We ran hybrid DFT (HSE06) on BaY$_2$TiO$_6$ in #4 and found that its calculated energy band gap is 5.18 eV.
We ran r2SCAN+rVV10 on TlCoPt$_3$O$_8$ in #166 and found that its calculated energy band gap is 1.82 eV.
We ran hybrid DFT (HSE06) on LiAuI$_4$ in #2 and found that its calculated energy band gap is 1.14 eV.
When Ru2Ge3 (P-4c2) is measured, the band gap is 0.34 eV (tetragonal high-temperature phase, high-temperature phase, gap derived from resistivity, resistivity vs temperature). We ran hybrid DFT (HSE06) on Ru2Ge3 in P-4c2 and found that its calculated energy band gap is 0.78 eV.
When Cu2MgSnS4 (I-42m) is measured, the band gap is 1.6 eV. We ran hybrid DFT (HSE06) on Cu$_2$MgSnS$_4$ in #111 and found that its calculated energy band gap is 1.35 eV.
Experimentally, Mn2CoGa (F-43m) has a band gap of 0 eV (metallic, no gap). When Mn$_2$CoGa in #123 is calculated with DFT (PBE), the calculated energy band gap is 0.00 eV.
When Ca2Fe3O7 in P-1 is calculated with r2SCAN+U, the calculated energy band gap is 0.74 eV.
Experimentally, K2PdC2 (P-3m1) has an optical gap of 2.55 eV (at the absorption edge's inflection point, at an unstated temperature, by diffuse reflectance, on a powder). We ran DFT (r2SCAN) on K2PdC2 in P-3m1 and found that its calculated energy band gap is 1.58 eV.
When COS in #160 is calculated with hybrid DFT (HSE06), the calculated energy band gap is 6.10 eV.
When CaP in #189 is calculated with DFT (PBE), the calculated energy band gap is 0.33 eV.
We ran hybrid DFT (HSE06) on InSnGeTe in #166 and found that its calculated energy band gap is 0.52 eV.
We ran DFT (r2SCAN) on Pa2VO6 in C2/m and found that its calculated energy band gap is 0.00 eV.
When Na3VSe4 in I-43m is calculated with hybrid DFT (HSE06), the calculated energy band gap is 1.44 eV.
When MnAuSn$_2$ in #164 is calculated with DFT (r2SCAN), the calculated energy band gap is 0.00 eV.
When Cu$_4$MgSe$_2$S in #166 is calculated with HSEsol, the calculated energy band gap is 1.01 eV.
When CeNiGa$_2$ in #65 is calculated with DFT (r2SCAN), the calculated energy band gap is 0.00 eV.